Calculated properties

crystal	space group	case	functional	remark	magnetic moment [μB/atom]	lab value
intermetallic RhNi₅Cu₄	P4/mmm, No. 123	-	SOGGA	-	0.1	-
UPd2Si2	I4/mmm	+2.4% biaxial strain in the (001) plane	DFT-PBEsol	-	0.0	-
intermetallic Co₂Pt₂Ni₃Al₇	P4/mmm, No. 123	biaxially strained by +2% in the (001) plane	DFT-PBEsol	-	0.0	-
Mn₃NiS₆ (manganese nickel sulfide)	R3̄, No. 148	-	DFT-HSE06	doubtful	0.9	-
intermetallic Ti₅Al₃	I4/mcm, No. 140	-	GAM	-	0.2	-
La₂MnZnAs₂O₂	P4̄m2, No. 115	-	DFT-HSE06	-	0.0	-
Ca₃IrO₆ (calcium iridium oxide)	Fm3̄m, No. 225	-	SCAN	doubtful: a missing or small moment may come from starting with too little spin, or none	0.0	-
Tl₂MnGeTe₄	I4̄2m, No. 121	-	DFT-r2SCAN	-	0.0	-
Sr₂FeNbO₆ (strontium iron niobium oxide)	C2/m, No. 12	+1.2% uniaxial strain parallel to [010]	HISS	not the ground state	0.5	-
MnFe2Si	Fm-3m	+3% biaxial strain in the (001) plane	DFT (LDA)	-	0.7	unstrained MnFe2Si (Fm-3m): saturation moment per atom 0.575 μB (saturation magnetization)
Co3Ni5	Pmm2	-	DFT-PBEsol	-	1.0	-
intermetallic TiMnPdCd	Pmmm, No. 47	-	optB88-vdW	doubtful	0.3	-
LiYCr₂O₆ (lithium yttrium chromium oxide)	Pmn2₁, No. 31	-	DFT-r2SCAN	-	0.4	-
Sn₂MnSe₃S₃	Cm, No. 8	biaxially strained by +1.5% in the (001) plane	r²SCAN+rVV10	-	0.3	-
Cr₂PdS₆ (chromium palladium sulfide)	P3̄1m, No. 162	P = 2 GPa	DFT-PBEsol	-	0.5	-
CrCo₂PdN (chromium cobalt palladium nitride)	P4/mmm, No. 123	-	DFT-PBEsol	-	0.9	-
Ni₂Mo₃O₈ (nickel molybdenum oxide)	P6₃mc, No. 186	uniaxial strain ∥ [0001]: +2%, transverse dimensions constant	DFT-PBEsol	doubtful: a label or description may not fit the structure that was computed	0.3	-
NpSn3	P4/mmm	+1.5% biaxial strain in the (100) plane, other dimensions held	DFT-PBEsol	-	0.0	-
intermetallic Co₂AuSn	P4/mmm, No. 123	+2% biaxial strain in (100), no Poisson relaxation	PBEsol+SOC	-	0.3	-
intermetallic Ni₄Co₂AuIn₃	Pm, No. 6	+1.5% biaxial strain in (001), no Poisson relaxation	DFT-HSE06	-	0.6	-
VSn₂Se₆ (vanadium tin selenide)	C2/m, No. 12	+2% uniaxial strain parallel to [010]	PBEsol+SOC	-	0.1	-
Ti₃CrCN	Amm2, No. 38	-	DFT-r2SCAN	-	0.1	-
Re₃Se₂Te₄	P6̄m2, No. 187	-	DFT-HSE06	-	0.2	-
infinite-layer LaNiO₂	-	P = 5 GPa	DFT-r2SCAN	-	0.2	-
GdSH	P4/nmm	at 4 GPa	BEEF-vdW	-	2.3	-
Na₂RuBr₆ (sodium ruthenium bromide)	R3̄, No. 148	-	PBEsol+SOC	-	0.2	-
CoMn₂TaO₆ (cobalt manganese tantalum oxide)	P1, No. 1	-	DFT-HSE06	-	0.2	-
intermetallic TaFePd₄	Cmmm, No. 65	-	DFT-HSE06	-	0.0	-
RuCo₂Ir₂ZnGa₂	P4mm, No. 99	-	DFT-HSE06	-	0.6	-
bcc Fe	-	-	DFT (LDA)	-	2.0	saturation moment per atom 2.2 μB (bcc, 0 K)
Ni7Ge	P-6m2	+3.6% biaxial strain in the (0001) plane	DFT-HSE06	doubtful: the cell isn't fully relaxed	0.7	-
CoCu2Al4	R-3m	-	HISS	-	0.3	-